Experimentally, Na2O (Fm-3m) at ambient pressure has a volume of 14.25 Å³/atom (diffraction).
Task: estimate the MACE-MPA-0 (machine-learned potential) result for Na2O in Pn-3m, no. 224 (external pressure of 2 GPa).
Answer: volume 19.9 Å³ per atom

Q: What does PBE give for WMo2Si6 in C222 (-0.75% biaxial strain in the (010) plane)?
A: The volume is 13.4 Å³ per atom.

Task: estimate the rigid-ion Morse (force field) result for SnZnO3 in R3c, no. 161 (ε_[0001] = -0.75%, uniaxial).
Answer: volume 11.0 Å³ per atom

As measured, ZrAg (P4/nmm) has a volume of 19.85 Å³/atom (diffraction).
Task: estimate the LAK result for B11 ZrAg in P4/nmm.
Answer: volume 21.4 Å³ per atom

Task: estimate the PBE result for Ga2InScO6 in R3, no. 146 (under biaxial strain of +0.8% in the (0001) plane).
Answer: volume 11.4 Å³ per atom

Q: What does rigid-ion Morse (force field) give for SnZrMn2O6 in R3, no. 146?
A: The volume is 12.1 Å³ per atom.

Q: What does PET-OMat-S (machine-learned potential) give for SnGe3Si2N8 in Imm2, no. 44 (under biaxial strain of +2% in the (001) plane)?
A: The volume is 10.4 Å³ per atom.

In experiments on SnCdCu2Se4 (I-42m), the volume is 24.26 Å³/atom (diffraction).
Q: What does r²SCAN give for stannite SnCdCu2Se4 in I-42m, no. 121?
A: The volume is 24.6 Å³ per atom.

Q: What does PBEsol+D3 give for InSbSe3 in R3m, no. 160 (under biaxial strain of +0.75% in the (0001) plane)?
A: The volume is 25.3 Å³ per atom.

Q: What does PET-MAD-S 1.6 (machine-learned potential) give for AuLiNa6S4 in C2/m, no. 12?
A: The volume is 22.7 Å³ per atom.

Experimentally, HfSiO4 (I41/amd) has a volume of 10.73 Å³/atom (diffraction).
Task: estimate the PW91 result for HfSiO4 in F-43m, no. 216.
Answer: volume 23.7 Å³ per atom

Q: What does PBE+D3(BJ) give for ZrHfS4 in P2/m, no. 10?
A: The volume is 21.6 Å³ per atom.

Q: What does PBEsol give for Sn5Ge7Si4 in P3m1, no. 156?
A: The volume is 25.4 Å³ per atom.

Q: What does PBE give for Fe3CoNi2 in P4/mmm (+2% biaxial strain in the (001) plane)?
A: The volume is 11.5 Å³ per atom.

Task: estimate the GFN1-xTB (tight binding) result for Ga5AlP6 in Pm (-3% biaxial strain in the (001) plane).
Answer: volume 21.3 Å³ per atom

Task: estimate the PET-OMat-S+D3(BJ) (machine-learned potential) result for MoWSe4 in P-6m2, no. 187.
Answer: volume 19.9 Å³ per atom